SiTe in C2 (+1% uniaxial strain along [100]) was studied in HISS, where its calculated smallest direct gap equals 1.255 eV.
Within GGA-PBEsol, 4H-ZnS in P63mc (+2% uniaxial strain along [0001], other dimensions held) is found to have a calculated smallest direct gap of 1.980 eV. Measurements on unstrained ZnS (4H, P63mc) find a band gap of 3.85 eV.
Within LAK, Sr₃MgFe₂O₉ in P3̄m1, trigonal (-4.5% biaxial strain in (0001), no Poisson relaxation) is found to have a calculated smallest direct gap of 1.236 eV.
Within r2SCAN0, CAuClSe in Cmcm, orthorhombic (ε_biax = -1.5% in the (010) plane) is found to have a calculated smallest direct gap of 3.865 eV.
Within B3PW91, P2-NaCoO₂ in P6₃/mmc, hexagonal (sheared by +4.5% between the [11̄00] and [0001] axes) is found to have a calculated smallest direct gap of 4.134 eV.
rock-salt KBr (-3% uniaxial strain parallel to [111]) was studied in DD-RSH-CAM, where its calculated smallest direct gap equals 7.576 eV. When unstrained KBr (Fm-3m) is measured, the band gap is 7.4 eV.
PtSeO4 in Cmcm was studied in evGW@r2SCAN, where its calculated smallest direct gap equals 1.578 eV.
RuAg2O2F4 in C2/m (-3% biaxial strain in the (010) plane, other dimensions held) was studied in GGA-PBEsol, where its calculated smallest direct gap equals 0.769 eV.
orthorhombic-I ZrO2 in Pbca (+1.5% shear strain between [010] and [001]) was studied in GGA-PBEsol, where its calculated smallest direct gap equals 3.856 eV. When unstrained ZrO2 (monoclinic, P21/c) is measured, the smallest direct gap is 5.3 eV (electron energy loss spectroscopy).
CdSe in R3̄m, rhombohedral was studied in M06-SX, where its calculated smallest direct gap equals 1.398 eV and its hole mass (harmonic mean over directions) equals 0.349 m_e. In experiments on CdSe (P63mc), the hole mass is 0.6 m_e. In experiments on CdSe (hexagonal, P63mc), the band gap is 1.8 eV.
Zn₃STe₂ in P3m1, trigonal (-0.5% uniaxial strain parallel to [11̄00]) was studied in HSEsol, where its calculated smallest direct gap equals 1.075 eV.
Within HSE06 hybrid DFT, a 2D form of ZrNI is found to have a calculated smallest direct gap of 2.895 eV.
NiAs-type BaO in P63/mmc (-3% biaxial strain in the (10-10) plane, other dimensions held) was studied in HLE16, where its calculated smallest direct gap equals 3.823 eV. In experiments on unstrained BaO (NaCl type, Fm-3m), the smallest direct gap is 3.98 eV (single crystal, 2 K, direct gap at X point).
BSe in Fmm2, orthorhombic was studied in HSE06+D3, where its calculated smallest direct gap equals 4.099 eV.
ordered Cd₀.₂Zn₀.₈Se₀.₂Te₀.₈ in Cm, monoclinic (sheared by +3.6% between the [0001] and [11̄00] axes) was studied in GGA-PBEsol (remark: doubtful: it relaxed to a cell whose proportions differ from the given one's by over 8%), where its calculated smallest direct gap equals 0.317 eV.
Within WC, chalcopyrite CuGaSe2 in I-42d (-1.6% biaxial strain in the (110) plane) (remark: doubtful: the gap is so narrow that the bands may be crossed or inverted) is found to have a calculated smallest direct gap of 0.144 eV. Measurements on unstrained CuGaSe2 (chalcopyrite, I-42d) find a band gap of 1.68 eV (300 K).
Al₆PAs₂Sb₃ in Cm, monoclinic was studied in HSE06 hybrid DFT, where its calculated smallest direct gap equals 1.375 eV.
Within HSE06 hybrid DFT, ordered Cs₂Se₀.₂₅S₀.₂₅Te₀.₅ in P2/m, monoclinic is found to have a calculated smallest direct gap of 2.561 eV.
Within evGW0@r2SCAN, TlVF8 in Amm2 is found to have a calculated smallest direct gap of 5.652 eV and a median energy of the optical transitions of 10.07 eV.
SnCl₂F in I4/mmm, tetragonal (under 2 GPa pressure) was studied in PBEsol+D3(BJ), where its calculated smallest direct gap equals 1.393 eV.
Within HSEsol, NaLaSn₂O₆ in P4/mmm, tetragonal is found to have a calculated smallest direct gap of 3.886 eV.
Cd₃Zn₃Se₅Te in P3m1, trigonal was studied in M05-2X, where its calculated smallest direct gap equals 3.777 eV.
2H-CuAlO₂ in P6₃/mmc, hexagonal was studied in HSE06 hybrid DFT, where its calculated smallest direct gap equals 3.980 eV.
Within evGW0@r2SCAN, BeCdSnO₄ in I4̄, tetragonal is found to have a calculated smallest direct gap of 3.747 eV.